When hexagonal Co2Ga2S5 (#194) (on the lattice of Fe2Ga2S5) is calculated with PBEsol+DMFT, the maximum long-time d-shell magnetic moment in the paramagnetic phase is 0.747 μ_B, the highest instantaneous on-site magnetic moment of the d electrons is 1.503 μ_B and the ratio of the quasiparticle effective mass to the band mass is 2.651.
When trigonal ordered In0.5Sc0.5N (#156) is calculated with DFT (PBEsol), the directionally averaged hole effective mass (harmonic mean) is 0.237 m_e, the Voigt–Reuss–Hill shear modulus is 61.84 GPa, the VRH-averaged elastic modulus E is 163.9 GPa, the frequency of the highest optical mode at Γ in the computed cell is 603.3 1/cm, the total energy with respect to the P-3m1 configuration with 50% unlike-atom pairs is 3.728 meV per atom and the Poisson's ratio (Hill) is 0.325.
We ran vdW-DF2 on tetragonal CaMoO3 (#140) and found that its optical reflectivity at a wavelength of 589 nm is 12.67 %, its index of refraction n for 589 nm light is 0.595, its imaginary refractive index (589 nm) is 0.426, its index of refraction n for 193 nm light is 2.303 and its imaginary refractive index (193 nm) is 0.989.
When tetragonal MgSnBi2 (#123) is calculated with DFT (r2SCAN) (remark: doubtful), the density of states N(E) averaged over approximately E_F ± 0.2 eV is 0.477 states/eV per atom and the Fermi-surface average of v_F is 8.039 10⁵ m/s.
We ran DFT (r2SCAN) on Co2Ni3PtSi6 (Pm) and found that its a-axis length is 5.653 Å, its unit-cell edge length b is 3.251 Å, its lattice constant c is 7.716 Å, its calculated density is 7.727 g/cc, its mean nearest-neighbor separation is 2.328 Å and its β (conventional cell) is 94.80 degrees.
We ran MS-B86bl on cubic VFe3 (#223) (remark: doubtful) and found that its volume is 12.0 Å^3/atom.
When A15 Mo3Pt (Pm-3n) (at 5 GPa) is calculated with hybrid DFT (HSE06), the volume is 15.0 Å^3/atom. Measurements on Mo3Pt (Pm-3n) at ambient pressure find a volume of 15.50 Å³/atom (diffraction).
When orthorhombic ordered Ba0.5Sr0.5GaF5 (#44) is calculated with DFT (PBEsol), the volume is 15.9 Å^3/atom.
We ran DFT (PBEsol) on Na2SnBr4 (Cmmm) and found that its ΔH_f is -1.35 eV atom⁻¹.
We ran PBEsol+DMFT on CrPt9Ag2 (P4/mmm) and found that its maximum long-time d-shell magnetic moment in the paramagnetic phase is 3.381 μ_B and its highest instantaneous on-site magnetic moment of the d electrons is 3.649 μ_B.
When rhombohedral Fe2Cr3Se8 (#160) is calculated with LDA+U, the density of states N(E) averaged over approximately E_F ± 0.4 eV is 0.277 states/eV per atom, the spin polarisation of the electronic states near the Fermi level is 37.12 % and the largest local spin magnetic moment μ_spin is 3.529 μ_B.
When hexagonal Ti3Ni2In3 (#189) is calculated with SevenNet-0 (machine-learned potential), the B_0 is 110 GPa.
We ran DFT (r2SCAN) on trigonal Zr3TeS5 (#157) (remark: doubtful: it includes the strain energy of another functional's geometry) and found that its ΔH_f is -1.70 eV atom⁻¹.
When tetragonal HfIrSb (#129) is calculated with PET-OMat-S (machine-learned potential), the volume is 22.4 Å^3/atom.
We ran r2SCAN+D3(BJ) on orthorhombic Sn3Si6C (#44) and found that its calculated bandgap is 0.00 eV.
When orthorhombic Fe2Co3PtNi2 (#65) is calculated with DFT (LDA), the calculated bandgap is 0.00 eV.
When cubic NiPt3Si8 (#221) (+2.4% biaxial strain in the (110) plane) is calculated with PET-OMAD-S (machine-learned potential), the volume is 15.4 Å^3/atom.
We ran DFT (PBEsol) on tetragonal Sc4In3N7 (#139) (+1% biaxial strain in the (001) plane) and found that its calculated bandgap is 0.43 eV.
When Ca2ScIn3O8 (Cm) is calculated with DFT (LDA) (remark: doubtful: it includes the strain energy of another functional's geometry), the ΔH_f is -2.71 eV atom⁻¹.
When tetragonal Zr3C2 (#127) is calculated with hybrid DFT (HSE06), the volume is 13.4 Å^3/atom.
When tetragonal Ga2Te5 (#87) (+1.12% shear strain between [001] and [100]) is calculated with hybrid DFT (HSE06), the calculated direct band gap is 1.683 eV, the strain energy E_s is -0.655 meV per atom and the stress in shear is 0.164 GPa. Measurements on Ga2Te5 (I4/m) find a smallest direct gap of 1.36 eV (film, optical absorption corrected for scattering).
We ran DFT (r2SCAN) on Sn5HgSe6 (C2/m) and found that its calculated density is 6.590 g/cc, its mean nearest-neighbor separation is 2.949 Å, its a-axis length is 7.305 Å, its unit-cell edge length b is 12.68 Å, its lattice constant c is 7.305 Å and its β (conventional cell) is 109.2 degrees.
We ran B3PW91 on beta-ZnMoO4 and found that its strong optical absorption onset E_onset at 10 μm⁻¹ is 4.566 eV, its optical reflectivity at a wavelength of 589 nm is 16.70 %, its index of refraction n for 589 nm light is 2.382, its imaginary refractive index (589 nm) is 0.000, its index of refraction n for 193 nm light is 2.077 and its imaginary refractive index (193 nm) is 1.694.
When tetragonal Ti2Pt2InSb (#122) (+2.4% biaxial strain in the (001) plane) is calculated with MACE-MPA-0 (machine-learned potential), the strain energy E_s is 11.71 meV per atom and the average in-plane normal stress (+ tensile, − compressive) is 3.817 GPa.